Formula  Symmetry  System  Method  Remark  Result  expt.
Ca3 Ge1 O1  Imma  -1% [100] uniaxial strain  HSE03  -  calculated band gap Eg 0.46 eV  Ca3 Ge1 O1 (Imma): optical gap = 0.8 eV (from a Tauc plot for a direct gap, at room temperature, by diffuse reflectance, on a pressed powder)
Cd4 S3 Se3 Sn2  Cm  -  MACE-MPA-0 (machine-learned potential)  -  ΔEf -0.46 eV per atom  -
Ba2 Sn1 Te3  C2/c  -  GGA-PBEsol  -  ΔEf -1.22 eV per atom  -
XeC2O4F2  C2/m  -  v2-sregTM  doubtful  hole effective mass mh* harmonically averaged over directions 5.488 m0  -
pyrochlore calcium pyrotantalate  -  +1.6% [111] uniaxial strain  HSE  -  V/N 13.1 A^3/atom  unstrained Ca2Ta2O7 (Fd-3m): volume = 12.67 Å³/atom (diffraction)
Rb4 Se1 Te3  Pm  +1.5% (001) biaxial strain  M08-HX  -  calculated direct band gap 4.011 eV  -
As4 Ni4 Y3  Immm  -  GGA-PBEsol  -  ΔEf -1.00 eV per atom  -
Cd6 S1 Se1 Te4  P-3m1  -  LDA  -  calculated band gap Eg 0.00 eV  -
post-perovskite magnesium metagermanate  -  +1% biaxial strain parallel to (001), zero out-of-plane strain  TASK  doubtful  hole effective mass mh* harmonically averaged over directions 1.640 m0  -
bismuth oxytelluride  I4/mmm  -  HSE12  -  V/N 20.0 A^3/atom  -
Cu4 Lu1 O8 Y1  I-4  -  r²SCAN  -  net magnetization 0.14 μB per atom  -
Fe2 Ni3 Pd3  Pmmm  -3% biaxial strain parallel to (001), zero out-of-plane strain  vdW-DF  -  density of states within about 0.2 eV of the Fermi energy 0.771 states/eV per atom; spin polarization around the Fermi energy -62.55 %; largest on-site spin moment 3.048 μ_B  -
Ba2 P3 Pd2 Pt2  I-4m2  -  PET-MAD-S 1.6 (machine-learned potential)  -  G_VRH 42.58 GPa; E_Hill 112.3 GPa; C11 160.2 GPa; C12 71.82 GPa; C13 74.94 GPa; C33 162.6 GPa  -
Bi1 Cs1 H1 In1  P3m1  +1% (0001) biaxial strain  HSE  -  unit cell dimension a 4.834 angstrom; cell length c 6.762 angstrom; mass density 5.555 g/cm^3; mean distance to the closest neighbouring atom 2.399 angstrom; shortest H–neighbor distance in the first coordination shell 1.829 angstrom; longest H–neighbour distance in the first coordination sphere 1.829 angstrom  -
Nb4Mn3Fe  Pmmm  -  r²SCAN  doubtful: it includes the strain energy of another functional's geometry  ΔEf 0.04 eV per atom  -
Al5 Ga2 Sb7  R3m  -  SevenNet-l3i5 (machine-learned potential)  -  V/N 30.1 A^3/atom  -
Ag2 Cl4 Zn1  Aem2  -  GGA-PBEsol  doubtful  hole effective mass mh* harmonically averaged over directions 2.603 m0  -
Hf3 O18 Si3 Y4  Cm  fixed Y₄Hf₃Ti₃O₁₈ cell  r²SCAN  doubtful  hole effective mass mh* harmonically averaged over directions 2.147 m0  -
NbRu  P4/nmm  -  GGA-PBEsol  -  bulk modulus K 230 GPa  -
Cu1 Ta1  Pm-3m  -  r²SCAN  -  unit cell dimension a 3.097 angstrom; mass density 13.67 g/cm^3; mean distance to the closest neighbouring atom 2.682 angstrom  -
neodymium copper oxide  I4/mmm  at a pressure of 1.5 GPa  GGA-PBEsol  -  unit cell dimension a 3.886 angstrom; cell length c 11.69 angstrom; mass density 7.827 g/cm^3; mean distance to the closest neighbouring atom 2.143 angstrom; shortest O–neighbor distance in the first coordination shell 1.943 angstrom; longest O–neighbour distance in the first coordination sphere 2.293 angstrom  Nd2CuO4 (tetragonal, I4/mmm) at ambient pressure: a = 3.942, c = 12.12 Å, density = 7.3 g/cm³
Hg2 Po1 Te1  P4/mmm  +2% [110] uniaxial strain  r²SCAN  without LO-TO splitting  highest-frequency Γ mode without LO–TO splitting 112 cm-1  -
UPd2Al3  P6/mmm  -  r²SCAN-L  not the ground state  net magnetization 0.42 μB per atom  -
Rh2ZnAuBi8  I4/mmm  -  HSE03  -  V/N 26.5 A^3/atom  -
As1 Au2 Ca2 Sb1  P3m1  -  r²SCAN  -  ΔEf -0.94 eV per atom  -
disodium selenide  Pn-3m  -  M11  -  calculated band gap Eg 6.54 eV  -
α-cristobalite germanium(IV) oxide  P4₁2₁2  -  DD-r²SCANH  -  calculated band gap Eg 7.88 eV  GeO2 (amorphous): optical gap = 5.63 eV
Si3GeC4  Amm2  at 12 GPa  HSE  -  calculated direct band gap 3.560 eV  -
Al1 Bi4 In1 Se8  P2/m  +2% uniaxial deformation along [100], cell otherwise fixed  PBEsol+D3(BJ)  -  density of states within about 0.4 eV of the Fermi energy 0.382 states/eV per atom  -
Co1 Ni1 Zr4  I422  -  optB88-vdW  -  calculated band gap Eg 0.00 eV  -
copper aluminium disulphide  Pmn2₁  -  GGA-PBEsol  -  ΔEf -0.75 eV per atom  -
Cu5 Mn1  Amm2  -  r²SCAN  not the ground state  net magnetization 0.70 μB per atom  -